Co₃In₃Pd₂ [No. 189] by MACE-MPA-0 (machine-learned potential) => single-crystal elastic constant C11 93.44 GPa, single-crystal elastic constant C12 143.6 GPa, single-crystal elastic constant C13 90.15 GPa, single-crystal elastic constant C33 113.0 GPa, single-crystal elastic constant C44 36.78 GPa
Cr4Zn2CS [P-3m1] by DFT-HSE06 (remark: not the ground state; doubtful: the cell isn't fully relaxed) => atomic volume 14 Å³ per atom
YTaN2O [P4mm], at 2.5 GPa by DFT-HSE06 => atomic volume 13 Å³ per atom
C₁₀H₁₂N₂O₄ [No. 2] by r2SCAN+D4 => hole effective mass mh* harmonically averaged over directions 1.892 mₑ
LaO₄Sb [No. 88] by DFT-HSE06 => formation energy per atom -2.4 eV per atom
SbSeSn₂Te₂ [No. 6] by rVV10 => lowest Γ-point phonon frequency excluding acoustic modes (imaginary reported as negative) 25.31 cm-1
In3Sn4 [C2/m], on the lattice of Au3Sn4 by DFT-r2SCAN => electronic density of states near the Fermi level (within about 0.2 eV) 0.411 states/eV per atom
AlLi₂Pt [No. 216] by OFR2 => electronic density of states near the Fermi level (within about 0.2 eV) 0.340 states/eV per atom, average band velocity magnitude at EF 8.624 10⁵ m/s
fergusonite GdNbO₄, ε_biax = +3% in the (001) plane, all other strains zero by DFT-r2SCAN => calculated energy gap 4.2 eV; vs experiment: unstrained GdNbO4 (monoclinic fergusonite, C2/c): band gap = 4.93 eV (powder, UV-vis diffuse reflectance)
AsGa₃InP₃ [No. 38] by DFT-HSE06 => calculated minimum direct band gap 1.444 eV
As₃Ga₅InN₃ [No. 25] by DFT-PBEsol (remark: without LO-TO splitting) => highest Γ-point phonon frequency 595 cm-1
PtSe₁₀V₂Zr₂ [No. 156], using the Zr₂Sn₂PtSe₁₀ cell parameters by r2SCAN+rVV10 => magnetic moment per atom 0.1 μ_B/atom
CoFeNi₂Pt₂ [No. 187], P = 2 GPa by DFT-r2SCAN => magnetic moment per atom 1.2 μ_B/atom
CuBiSb [I4mm], on the lattice of CuInSb by r2SCAN+D3(BJ) (remark: doubtful) => average band velocity magnitude at EF 9.215 10⁵ m/s
Rb₂S₄SrZn₂ [No. 12], using the Rb₂CaZn₂S₄ cell parameters by DFT-HSE06 => calculated energy gap 3.5 eV
FrK2Au3Sb2 [R-3m] by DFT-r2SCAN => calculated energy gap 1.2 eV
O₆Pd₂SeTe [No. 8], +2% [010] uniaxial strain, lateral dimensions fixed by mBEEF => calculated energy gap 1.3 eV
AlB₂Mn₂ MAB phase [No. 65], uniaxially strained by +2% along [001] by DFT-HSE06 => magnetic moment per atom 0.2 μ_B/atom
AsSc₄Se₃Te [No. 1], Cm-ordered by PET-OMAD-S (machine-learned potential) => atomic volume 23 Å³ per atom
F₆NNiO₂ [No. 65], using the PtNO₂F₆ cell parameters by r2SCAN+D3(BJ) => magnetic moment per atom 0.1 μ_B/atom
Ge₄Hf₃Sb₄Sc [No. 2] by SOGGA (remark: doubtful: it includes the strain energy of another functional's geometry) => formation energy per atom -0.6 eV per atom
Ru4Cu [I4/m] by DFT-PBEsol => atomic volume 13 Å³ per atom
As₂Nb [No. 12], C2 starting geometry by DFT-r2SCAN => θD from elastic constants 453.7 K
FePS4 [C2/m] by SevenNet-0 (machine-learned potential) (remark: doubtful: it includes the strain energy of another functional's geometry) => formation energy per atom -0.1 eV per atom
AsGa₄NP₂ [No. 25] by DFT-HSE06 => calculated minimum direct band gap 0.952 eV
S₆SnTaTi [No. 8] by rVV10 => calculated energy gap 0.0 eV
ReS₆V₂ [No. 8], using the Ta₂ReS₆ cell parameters by HSE06+D3(BJ) => calculated energy gap 0.0 eV
C16H11ClO [P1] by r2SCAN+D3(BJ) (remark: doubtful) => electron effective mass 5.80 mₑ
AsOS₂Y₃ [No. 12] by DFT-HSE06 => calculated minimum direct band gap 0.328 eV
MnPd₂ [No. 63] by DFT-HSE06 (remark: not the ground state) => atomic volume 15 Å³ per atom
N₂OZr₂ [No. 139], +3% isotropic strain within the (100) plane by DFT-PBEsol => εs 16
Hg₄SeTe₄Zn [No. 160], +1% [0001] uniaxial strain, lateral dimensions fixed by Stillinger-Weber (force field) => energy difference ΔE with respect to the unstrained lattice 0.677 meV atom⁻¹, σ (uniaxial, tension positive) 0.689 GPa